Calculated properties

[GGA-PBEsol] Li4TiS4 (I-42m, no. 121): orientationally averaged effective hole mass (harmonic average) = 1.663 m_e
[PET-OMAD-S (machine-learned potential)] Ba10N5ClBr4 (R-3m, no. 166), uniaxially strained by +2.25% along [11-20]: strain-induced change in total energy = 1.722 meV/atom, σ (uniaxial, tension positive) = 0.871 GPa
[DFT-LDA] HfSSe (P3m1), -1% biaxial strain in the (0001) plane: cell volume per atom = 21.3 A^3/atom
[LAK] W3Nb3Co7 (R3m) (remark: doubtful: it includes the strain energy of another functional's geometry): E_f = 0.27 eV/atom
[PET-MAD-S 1.6 (machine-learned potential)] InAl5As2Sb4 (P3m1, no. 156): E_f = -0.33 eV/atom
[PBE+D3] aluminium (Al): electronic density of states near the Fermi level (within about 0.2 eV) = 0.375 states/eV per atom, average Fermi velocity = 14.93 10⁵ m/s
[PBE+U] Mg23Eu6B (Fm-3m, no. 225): cell volume per atom = 26.6 A^3/atom
[GGA-PBE] ferroelectric sodium nitrite, +1.5% [001]/[100] shear strain: theoretical energy band gap = 2.44 eV; vs experimental value: unstrained NaNO2 (Imm2): optical gap = 3.22 eV (77 K, optical absorption onset)
[SevenNet-0 (machine-learned potential)] CoPd2NiGe4 (Pm), +1.5% uniaxial strain along [001] (remark: doubtful: it relaxed to a cell whose proportions differ from the given one's by over 8%): strain-induced change in total energy = 0.622 meV/atom, σ (uniaxial, tension positive) = 0.910 GPa
[r2SCAN+rVV10] H2CoO2 (P-3m1, no. 164): net magnetization = 0.60 μB per atom
[GGA-PBEsol] CoPt2Ni (Cm, no. 8): minimum distance from Co to its nearest neighbors = 2.566 Å, distance from cobalt to the furthest atom in its first coordination sphere = 2.770 Å
[MACE-MPA-0 (machine-learned potential)] IrCo3Si4 (R3, no. 146), (0001) plane strained biaxially by -3%, remaining dimensions unchanged: strain-induced change in total energy = 41.85 meV/atom, mean biaxial stress (tension positive) = -21.53 GPa
[DFT-LDA] Mg3GeO4 (Cm, no. 8): me* = 0.40 m_e
[r2SCAN meta-GGA] SnSi3C2Ge2 (Cm, no. 8), under biaxial strain of -1% in the (001) plane: cell volume per atom = 16.2 A^3/atom
[r2SCAN meta-GGA] HfSn3O8 (P-42m, no. 111), P = 2 GPa: orientationally averaged effective hole mass (harmonic average) = 1.297 m_e
[WC] GeCdZn4O6 (R3): E_f = -1.48 eV/atom
[DFT-LDA] cobalt metal (Co) (Im-3m, no. 229): cell volume per atom = 10.2 A^3/atom; vs experimental value: Co (Fm-3m): volume = 11.17 Å³/atom (diffraction)
[r2SCAN meta-GGA] NaAgS (Pnma), at 8 GPa: cell volume per atom = 17.0 A^3/atom
[GGA-PBE] SnVGe2 (Pmm2, no. 25), with the lattice vectors of SnSiGe2: theoretical energy band gap = 0.00 eV
[DFT-LDA] CuInI4 (P-3m1, no. 164): electronic density of states near the Fermi level (within about 0.4 eV) = 0.721 states/eV per atom
[MACE-MPA-0 (machine-learned potential)] NbFeB (P-62m, no. 189): cell volume per atom = 10.9 A^3/atom; vs experimental value: volume = 11.22 Å³/atom (diffraction)
[MS2] Li2PbSbBi (P4mm, no. 99): electronic density of states near the Fermi level (within about 0.2 eV) = 0.425 states/eV per atom
[r2SCAN+rVV10] GeBiSb3Te7 (P3m1, no. 156): me* = 0.13 m_e
[GGA-PBE] L11 PtCu (R-3m) (remark: doubtful: it includes the strain energy of another functional's geometry): ΔE (vs. P3m1 phase) = -57.59 meV/atom
[GGA-PBE] indium trifluoride (InF3) (Pm-3m, no. 221), under biaxial strain of -2% in the (110) plane (remark: doubtful): orientationally averaged effective hole mass (harmonic average) = 2.946 m_e
[SevenNet-0 (machine-learned potential)] TaVS5 (Amm2, no. 38): lowest ω_opt(Γ) (< 0 if imaginary) = -324.3 1/cm
[PW91] L12 Ni3Pt (Pm-3m, no. 221): net magnetization = 0.62 μB per atom; vs experimental value: saturation moment per atom = 0.415 μB (Cu3Au type, 0 K, ordered state)
[DFT-LDA] Mn3Co3Pt2 (P4mm, no. 99), +2.4% [110] uniaxial strain, lateral dimensions fixed (remark: not the ground state): net magnetization = 2.04 μB per atom
[r2SCAN+rVV10] MoTiSe3Te (P21/m), +0.5% uniaxial strain along [100]: electronic density of states near the Fermi level (within about 0.4 eV) = 0.294 states/eV per atom
[GGA-PBEsol] Hf2TiVN4 (Cmmm, no. 65), (001) plane strained biaxially by +2%, remaining dimensions unchanged: average nearest-neighbor distance = 2.199 Å, minimum distance from Hf to its nearest neighbors = 2.200 Å, distance from hafnium to the furthest atom in its first coordination sphere = 2.217 Å
[PBE+D3(BJ)] PtTe (P6_3/mmc, no. 194): E_f = -0.21 eV/atom
[GGA-PBEsol] cubic hafnium vanadate (Pa-3, no. 205), under biaxial strain of +1.6% in the (111) plane: cell volume per atom = 17.7 A^3/atom; vs experimental value: unstrained HfV2O7 (Pa-3): volume = 16.77 Å³/atom (diffraction)